First-principles data

PET-OMat-S (machine-learned potential) run on intermetallic MnFe₂Pt₃ in P4/mmm finished: ΔE_f = -0.27 eV/atom
r²SCAN run on MnCoPdNi in Pmm2, +4.5% biaxial strain in the (001) plane finished: magnetization M = 1.68 μB per atom
GW (G0W0@PBE) run on Ge4 S1 Se3 in Pm, P = 6 GPa finished: calculated lowest direct bandgap = 0.902 eV
PBE run on Hf4CN2 in Cmme, +1.6% biaxial strain in the (001) plane finished: calculated bandgap energy = 0.00 eV
PW91 run on ZrRuN₂ (zirconium ruthenium nitride) in P4/mmm finished: DOS near E_F (about ±0.2 eV) = 0.719 states/eV per atom, ⟨v_F⟩ = 3.252 10⁵ m/s, near-E_F spin polarization = -29.83 %, largest local spin magnetic moment μ_spin = 0.404 Bohr magnetons
vdW-DF run on hcp Al finished: calculated bandgap energy = 0.00 eV [experiment: Al (Fm-3m): band gap = 0 eV (a metal, no gap)]
r²SCAN run on intermetallic Ta₂MoCd in Fm-3m finished: V/N = 17.7 Å³ per atom
PBEsol run on VB₂ (vanadium boride) in P6₃/mmc, P = 8 GPa finished: V/N = 8.0 Å³ per atom [experiment: VB2 (P6/mmm) at ambient pressure: volume = 7.82 Å³/atom (diffraction)]
RPBE run on intermetallic Li₂PdIn in F-43m, uniaxial strain ε = +1% along [111] finished: density of states at the Fermi energy = 0.394 states/eV per atom, ⟨v_F⟩ = 8.568 10⁵ m/s, energy difference ΔE with respect to the unstrained lattice = 0.487 meV per atom, σ_uniaxial (tensile > 0) = 0.881 GPa
PBE run on TiVO4 in I-4m2, +2% biaxial strain in the (110) plane finished: DOS near E_F (about ±0.2 eV) = 0.518 states/eV per atom, near-E_F spin polarization = 97.02 %, largest local spin magnetic moment μ_spin = 1.098 Bohr magnetons
MACE-MPA-0 (machine-learned potential) run on Al1 La1 Nb1 O6 Pb1 in F-43m, P = 10 GPa finished: V/N = 11.9 Å³ per atom
PBEsol run on LaAlO3 in Imma, +2% uniaxial strain along [001] finished: energy difference ΔE with respect to the unstrained lattice = 4.028 meV per atom, σ_uniaxial (tensile > 0) = 6.183 GPa
PBE run on BaTiO₃ (barium titanium oxide) in C222₁, uniaxial strain ε = +1.5% along [001] finished: V/N = 13.9 Å³ per atom [experiment: unstrained BaTiO3 (R3m): volume = 12.83 Å³/atom (diffraction)]
PBE run on BaSrTi₂O₆ (barium strontium titanium oxide) in Pm, +3% [100] uniaxial strain, lateral dimensions fixed (remark: doubtful) finished: harmonic mean of the directional hole effective masses = 1.309 m₀
LDA run on GaAl2P3 in P3m1 finished: min. optical phonon freq. at Γ (imag. as negative) = 80.99 cm-1
PBE run on AuNi3Sn4 in C2/m finished: ⟨d_NN⟩ (Ni site, 8-fold coordination) = 2.649 Å